Computed values

With r2SCAN, we obtain for Be2Ti3C2N2 [No. 166] a heat of formation of -1.18 eV/atom.
With r2SCAN, of the electrons alone, at long wavelengths, we obtain for Al2NaKTe4 [No. 97] an optical birefringence of 0.289 and an index of refraction (n) of 2.473.
Calculations on Al3Na2KF12 [No. 12] with r2SCAN yield a mass per unit volume of 2.51 g/cm^3 and a cohesive energy of 4.93 eV/atom.
Calculations on Ti4CNF4 [No. 10] with PBEsol yield a computed bandgap energy of 0.00 eV.
Calculations on MgInBr3 [R-3] with optB86b-vdW yield a mass per unit volume of 3.96 g/cm^3 and a signed distance to the hull of all other phases (positive above) of 59 meV/atom.
Calculations on Sn2Cs2BrCl5 [No. 26] with r2SCAN+rVV10 yield a heat of formation of -1.65 eV/atom.
With r2SCAN, we obtain for Hf2CS MAX phase [P63/mmc] a mass per unit volume of 11.20 g/cm^3, a cohesive energy of 7.31 eV/atom and a total density of states (TDOS) at EF of 0.14 per eV per atom.
Calculations on Th2SeS2 [C2/m] with r2SCAN, for the best-conducting or the mean polarisation (remark: above a zero of ε1 at 0.64 eV that is too damped to count) yield a lowest plasmon energy (best-conducting or mean polarization) of 13.12 eV.
With r2SCAN, we obtain for SnS [No. 11] (gap: HSE06, wavelength: 589, thickness: 500) a computed Kane parameter Ep for the transition across the lowest direct bandgap of 1.48 eV.
Calculations on HfNI [No. 11] with r2SCAN+D4 yield a net magnetization of 0.00 μB/atom.
Calculations on Ni3LiN [No. 63] with r2SCAN yield a net magnetization of 0.00 μB/atom.
With r2SCAN, we obtain for GaZnCu2 [No. 59] a net magnetization of 0.00 μB/atom.
Calculations on NbBiSr2O6 [No. 14] with r2SCAN yield a largest principal effective mass of holes of 0.76 m_e, a splitting between the top two valence bands at the VBM of 0.00 eV, a closest approach in energy of the next band to the lowest conduction band in the vicinity of the CBM of 0.15 eV, a minimum energy spacing between the highest and second-highest valence bands near the band edge of 0.00 eV, a magnitude of the exchange splitting of the conduction band edge of 0.00 eV and a splitting between the spin-up and spin-down valence band maxima of 0.00 eV.
Calculations on Pb2CaCl6 [No. 189] with vdW-DF-cx yield a heat of formation of -1.73 eV/atom.
Calculations on Na6ZnS4 [P63mc] with r2SCAN+rVV10 yield a cell volume per atom of 21.1 Å³ per atom.
With r2SCAN, we obtain for Yb4Rh7Ge6 [Im-3m] a mass per unit volume of 10.64 g/cm^3, a signed distance to the hull of all other phases (positive above) of 17 meV/atom, a cohesive energy of 4.97 eV/atom and a total density of states (TDOS) at EF of 1.34 per eV per atom.
Calculations on LiBa2NiN2 [Pmmm] with r2SCAN yield a heat of formation of -0.52 eV/atom.
Calculations on BiNa2Rb [No. 194] with HSE06 yield a computed bandgap energy of 0.00 eV.
Calculations on PdLi2F [No. 166] with r2SCAN yield an electrical resistivity due to phonon scattering at 300 K in the direction of highest conductivity, calculated with r²SCAN of 3.24 μΩ·cm, a r2SCAN electrical resistivity anisotropy ratio (max/min) of 75.53, a r2SCAN electron-phonon resistivity at 77 K in the Ziman approximation of 0.73 μΩ·cm, a temperature coefficient of the phonon-limited resistivity at 300 K in r2SCAN of 0.372 % per K, a Drude mean free time of electrons at 300 K from the r2SCAN functional of 41.3 fs and an unscreened plasma frequency ωp from the r²SCAN functional of 4.95 eV.
Calculations on KNa2BF6 [No. 119] with r2SCAN+rVV10 yield a min ω_opt(Γ) of 36 cm^-1 and a highest optical phonon frequency for q → 0 including the nonanalytic term of 1174 cm^-1.
Calculations on cubic BAs with r2SCAN+rVV10 yield a net magnetization of 0.00 μB/atom.
Calculations on La2Zn17 [R-3m] with r2SCAN yield a cell volume per atom of 16.3 Å³ per atom. In experiments on La2Zn17 (R-3m), the volume is 16.89 Å³/atom (diffraction).
With PBEsol, we obtain for Pa2NiSi3 [P-6m2] a ratio of the resistivity along the least conductive direction to that along the most conductive of 3.13, a ρel-ph (T = 300 K, lowest-resistivity direction) of 15.82 μΩ·cm and a ρ(300 K) for 8 nm × 8 nm wire of 27.2 μΩ·cm.
Calculations on W2MoMn3B4 [Amm2] with r2SCAN yield a √⟨v_F²⟩ of 2.55 10⁵ m/s.
With r2SCAN+rVV10, we obtain for Pb2K2As4S9 [No. 1] a cell volume per atom of 26.8 Å³ per atom.
Calculations on Cu4LaPO [No. 63] (wavelength: 633, thickness: 10) with r2SCAN+rVV10 yield a lowest plasma energy Ep over electric-field directions of 0.29 eV, a ratio of the two largest principal plasma energies (smaller/larger) of 0.90, a reflectance (633 nm) of 47 %, a localized surface plasmon resonance quality factor −ε1/ε2 at 633 nm of 0.00, a L* of 74 and an a* of 0.00.
With r2SCAN+rVV10, we obtain for BaICl [Pnma] a cell volume per atom of 34.3 Å³ per atom.
With r2SCAN with the coupling to phonons, we obtain for Hf3Ge2 [P4/mbm] a γ (r2SCAN) of 11.17 mJ/(mol K²).
With r2SCAN+rVV10, we obtain for Bi2In2Cs [No. 139] a heat of formation of -0.34 eV/atom.
Calculations on zircon-type VBiO4 (gap: own, wavelength: 589, thickness: 500) with r2SCAN with independent particles and r2SCAN's gap, at 589 nm yield a real part of the refractive index at 589 nm (provided the direct gap exceeds the photon energy) of 2.58 and a double refraction at 589 nm (if that is longer than the direct-gap wavelength) of 0.383.
Calculations on MnSe [No. 194] with HSE06 yield a computed smallest direct gap of 2.88 eV. In the lab, MnSe (F-43m) shows a band gap of 3.4 eV (film).
Calculations on Pb3Te2I2 [No. 166] with HSE06 yield a computed smallest direct gap of 1.66 eV.